Calculated properties

According to GFN1-xTB (tight binding), zinc-blende SiGe (space group F-43m) (+2% uniaxial strain along [111]) has a V/N of 23.4 Å³ per atom.

According to GGA-PBEsol, YInGa2O6 (space group #146) has a V/N of 11.2 Å³ per atom.

According to GGA-PBEsol, a freestanding sheet of PbCl2 has a VBM depth below vacuum of 7.23 eV.

As measured, CuCl (P63mc) has a volume of 21.25 Å³/atom (diffraction). At the PET-MAD-S 1.6+D3(BJ) (machine-learned potential) level, CuCl (space group I41/amd) shows a V/N of 19.8 Å³ per atom.

According to LDA, Pb2TiTaO6 (space group #123) (under uniaxial strain of +1% in the [100] direction, other dimensions fixed) (remark: doubtful) has a net magnetic moment μ of 0.00 μ_B/atom.

According to GGA-PBEsol, ZrHfS4 (space group R-3m) has a formation energy of -1.36 eV per atom.

According to r²SCAN, Mo4FeSe8 (space group F-43m) (remark: doubtful: it includes the strain energy of another functional's geometry) has a formation energy of -0.59 eV per atom.

Experimentally, unstrained GaSb (zinc blende, F-43m) has a highest zone-centre phonon of 225.6 cm⁻¹ (Raman scattering). According to PBE+D3, GaSb (-1.6% axial strain in the [001] direction) (remark: without LO-TO splitting) has an ω_max(Γ) of 217 cm⁻¹.

At the GGA-PBE level, Mg2Mn3AlSe8 (space group #166) (ε_biax = +2% in the (11-20) plane) shows a net magnetic moment μ of 0.86 μ_B/atom.

According to GGA-PBE, ScLuAlInO6 (space group #146) has a V/N of 12.9 Å³ per atom.

At the MACE-MPA-0+D3(BJ) (machine-learned potential) level, LiBiO3 (space group #167) shows a G_Hill of 50.15 GPa, a modulus of elasticity (Hill average) of 131.2 GPa, a second-order elastic constant C11 of 191.7 GPa, a second-order elastic constant C12 of 87.20 GPa, a second-order elastic constant C13 of 77.90 GPa and a second-order elastic constant C33 of 158.7 GPa.

In the lab, Ta2O5 (β (orthorhombic)) shows a density of 8.18 g/cm³ (296 K). At the GGA-PBEsol level, Ta2O5 (space group #25) shows an a-axis lattice constant of 3.834 Å, a cell length b of 7.310 Å, a lattice parameter c of 6.188 Å, a density ρ of 8.461 g/cc, a ⟨d_NN⟩ of 1.934 Å and a minimum first-shell coordination distance d_min of O of 1.921 Å.

At the r²SCAN level, Pb2Si (space group #44) shows a density ρ of 7.308 g/cc, a ⟨d_NN⟩ of 2.739 Å, an a-axis lattice constant of 4.500 Å, a cell length b of 13.66 Å, a lattice parameter c of 6.544 Å and an average Pb-site bond length (4 nearest neighbors) of 2.846 Å.

At the GGA-PBE level, Sn3GeO8 (space group #71) (-1.5% axial strain in the [010] direction) shows a distance from tin to the furthest atom in its first coordination sphere of 2.110 Å and an average transverse strain of 0.225 %.

In experiments on SnS2 (P63mc), the band gap is 2.22 eV (4-layer polytype, optical absorption). According to r2SCANh, 4H-SnS2 has a calculated band gap of 1.94 eV.

At the optB86b-vdW level, ZrMo2 Laves phase shows an electronic DOS in a window of about ±0.2 eV centered on the Fermi energy of 0.562 states/eV per atom.

When Ge0.875Sn0.125 (alloy, diamond cubic, biaxially strained, Fd-3m) is measured, the highest zone-centre phonon is 295 cm⁻¹ (film, 125 K, Raman spectroscopy). At the GGA-PBE level, SnGe7 (space group P-43m) (remark: without LO-TO splitting) shows an ω_max(Γ) of 257 cm⁻¹.

According to GGA-PBE, Ba3TiO5 (space group I4/mcm) has a V/N of 18.3 Å³ per atom.

According to revPBE, Ga5AlP3As3 (space group Pmm2) has a directionally averaged hole effective mass (harmonic mean) of 0.191 m0.

According to CHGNet 0.3.0 (machine-learned potential), HfZrW2P4 (space group #25) (ε_biax = -0.75% in the (010) plane) has a V/N of 16.2 Å³ per atom.

At the SCAN level, CdSnTe2 (space group #99) (remark: doubtful) shows an average v_F of 4.560 10⁵ m/s.

At the WC level, ZrCoBi (space group F-43m) shows a V/N of 19.3 Å³ per atom.

At the LDA level, cubic SrTiO3 (remark: doubtful) shows a lowest optical phonon frequency at Γ (imaginary shown as negative) of 61.36 cm⁻¹.

When GaSe (P-6m2) is measured, the volume is 24.14 Å³/atom (diffraction). At the r2SCAN+D3(BJ) level, 2H epsilon-GaSe shows a V/N of 24.6 Å³ per atom.